Cs (space group No. 229) by SevenNet-0 (machine-learned potential) (remark: doubtful: the result may have an error that comes from the set-up or the analysis) => stiffness matrix element C11 0.00 GPa, stiffness matrix element C12 0.00 GPa, stiffness matrix element C44 0.00 GPa [measured: C11 2.6 GPa (bcc, C' extrapolated to 4.2 K from 63-78 K data), C12 2.06 GPa (cubic, single crystal, 78 K), C44 1.48 GPa (bcc, single crystal, 78 K)]
alpha-Sn (space group Fd-3m) by CHGNet 0.3.0 (machine-learned potential) => stiffness matrix element C11 38.14 GPa, stiffness matrix element C12 44.76 GPa, stiffness matrix element C44 -9.76 GPa [measured: C11 69 GPa (gray tin, 300 K), C12 29.3 GPa (gray tin, 300 K), C44 36.2 GPa (inelastic neutron scattering)]
Al1 P2 Sb1 (space group No. 160) by PET-MAD-S 1.6 (machine-learned potential) => stiffness matrix element C11 103.0 GPa, stiffness matrix element C12 36.50 GPa, stiffness matrix element C13 8.42 GPa, stiffness matrix element C33 40.51 GPa, stiffness matrix element C44 -4.21 GPa
TiFeCoNi (space group P4mm) by SevenNet-0 (machine-learned potential) => stiffness matrix element C11 131.6 GPa, stiffness matrix element C12 155.9 GPa, stiffness matrix element C13 146.8 GPa, stiffness matrix element C33 285.2 GPa, stiffness matrix element C44 52.88 GPa
Co3Cu3Sn2 (space group R-3m) by PET-OMat-S (machine-learned potential) => stiffness matrix element C11 183.9 GPa, stiffness matrix element C12 136.4 GPa, stiffness matrix element C13 82.96 GPa, stiffness matrix element C33 206.3 GPa, stiffness matrix element C44 14.87 GPa
K1 Na1 Nb2 O6 (space group No. 146) by MACE-MPA-0 (machine-learned potential) => stiffness matrix element C11 181.1 GPa, stiffness matrix element C12 74.29 GPa, stiffness matrix element C13 52.72 GPa, stiffness matrix element C33 179.8 GPa, stiffness matrix element C44 -3.89 GPa
delta-ZrH2 (space group No. 225) by LDA (remark: doubtful: the cell is unstable against strain in DFT) => stiffness matrix element C11 100.4 GPa, stiffness matrix element C12 172.9 GPa, stiffness matrix element C44 -34.15 GPa
Cu1 F6 Mn1 V1 (space group No. 102) by MACE-MPA-0 (machine-learned potential) => stiffness matrix element C11 93.29 GPa, stiffness matrix element C12 68.85 GPa, stiffness matrix element C13 73.82 GPa, stiffness matrix element C33 130.6 GPa, stiffness matrix element C44 -17.10 GPa